Simulation summary

Calculations on PtNi₂CuAl₄ (P4mm) with MACE-MPA-0 (machine-learned potential) yield an elastic stiffness constant C44 of 90.52 GPa, a Hill-averaged Poisson ratio of 0.367, a longitudinal sound speed in the polycrystalline material of 5.478 km/s, a polycrystalline shear wave velocity of 2.513 km/s and an elastic Debye temperature θ_D of 359.8 K.

With MACE-MPA-0 (machine-learned potential), we obtain for YZnAsO (P4/nmm) an elastic stiffness constant C44 of 24.34 GPa, a Hill-averaged Poisson ratio of 0.317, a longitudinal sound speed in the polycrystalline material of 4.883 km/s, a polycrystalline shear wave velocity of 2.526 km/s and an elastic Debye temperature θ_D of 325.1 K.

With r²SCAN+D3(BJ), we obtain for CdSe (R-3m) (on the lattice of CdTe) an elastic stiffness constant C44 of 1.64 GPa.

With PBEsol, we obtain for Au₂InBi (P4/mmm) an elastic stiffness constant C44 of 0.05 GPa.

With SevenNet-l3i5 (machine-learned potential), we obtain for KCeRu₂O₆ (P4/mmm) an elastic stiffness constant C44 of 39.82 GPa, a Hill-averaged Poisson ratio of 0.377, a longitudinal sound speed in the polycrystalline material of 6.415 km/s, a polycrystalline shear wave velocity of 2.848 km/s and an elastic Debye temperature θ_D of 413.4 K.

Calculations on Mg₄Hg₃Se₃Te₄ (R3m) with PET-OMAD-S (machine-learned potential) yield an elastic stiffness constant C44 of 9.31 GPa, a Hill-averaged Poisson ratio of 0.377, a longitudinal sound speed in the polycrystalline material of 3.134 km/s, a polycrystalline shear wave velocity of 1.393 km/s and an elastic Debye temperature θ_D of 149.2 K.

With PET-OMat-S (machine-learned potential), we obtain for CoNi2Pd2Cu3 (P4mm) an elastic stiffness constant C44 of 99.19 GPa, a Hill-averaged Poisson ratio of 0.346, a longitudinal sound speed in the polycrystalline material of 4.951 km/s, a polycrystalline shear wave velocity of 2.402 km/s and an elastic Debye temperature θ_D of 347.2 K.

Calculations on Ag₃TlTiS₄ (P-43m) with PBEsol yield an elastic stiffness constant C44 of 3.55 GPa, a Hill-averaged Poisson ratio of 0.421, a longitudinal sound speed in the polycrystalline material of 3.186 km/s, a polycrystalline shear wave velocity of 1.177 km/s and an elastic Debye temperature θ_D of 136.9 K.

With SevenNet-0 (machine-learned potential), we obtain for Cs₂NaNbOF₅ (I4mm) an elastic stiffness constant C44 of 19.40 GPa, a Hill-averaged Poisson ratio of 0.306, a longitudinal sound speed in the polycrystalline material of 3.638 km/s, a polycrystalline shear wave velocity of 1.922 km/s and an elastic Debye temperature θ_D of 243.3 K.

With PET-OMAD-S (machine-learned potential), we obtain for Sn₆Se₅Te (P-3m1) an elastic stiffness constant C44 of 43.34 GPa, a Hill-averaged Poisson ratio of 0.302, a longitudinal sound speed in the polycrystalline material of 3.589 km/s, a polycrystalline shear wave velocity of 1.911 km/s and an elastic Debye temperature θ_D of 211.8 K.

With PET-MAD-S 1.6 (machine-learned potential), we obtain for LaPtAuZn2 (P4/nmm) (remark: doubtful: it relaxed to a cell whose proportions differ from the given one's by over 8%) an elastic stiffness constant C44 of 24.02 GPa, a Hill-averaged Poisson ratio of 0.429, a longitudinal sound speed in the polycrystalline material of 3.355 km/s, a polycrystalline shear wave velocity of 1.181 km/s and an elastic Debye temperature θ_D of 147.7 K.

Calculations on Ti₂ScN (R-3m) with MACE-MPA-0 (machine-learned potential) yield an elastic stiffness constant C44 of 18.90 GPa, a Hill-averaged Poisson ratio of 0.325, a longitudinal sound speed in the polycrystalline material of 6.673 km/s, a polycrystalline shear wave velocity of 3.397 km/s and an elastic Debye temperature θ_D of 459.4 K.

Calculations on PdAgZnGa (F-43m) with r²SCAN yield an elastic stiffness constant C44 of 60.78 GPa and a Hill-averaged Poisson ratio of 0.399.

With PBEsol, we obtain for rock-salt zirconium nitride (Fm-3m) an elastic stiffness constant C44 of 124.0 GPa, a Hill-averaged Poisson ratio of 0.250, a longitudinal sound speed in the polycrystalline material of 8.104 km/s, a polycrystalline shear wave velocity of 4.679 km/s and an elastic Debye temperature θ_D of 679.1 K. When it is measured, the C44 is 138 GPa (295 K, neutron scattering), the Poisson's ratio is 0.26 and the Debye temperature is 515 K (B1, calorimetric, computed per mole of metal atoms only, low-temperature specific heat).

Calculations on Ba₂ScC₄ (I4/mmm) with SevenNet-l3i5 (machine-learned potential) yield an elastic stiffness constant C44 of 5.40 GPa and a Hill-averaged Poisson ratio of 0.334.

Calculations on TaPd₆Bi (P4/mmm) with SevenNet-0 (machine-learned potential) yield an elastic stiffness constant C44 of 28.52 GPa, a Hill-averaged Poisson ratio of 0.391, a longitudinal sound speed in the polycrystalline material of 3.729 km/s, a polycrystalline shear wave velocity of 1.580 km/s and an elastic Debye temperature θ_D of 206.9 K.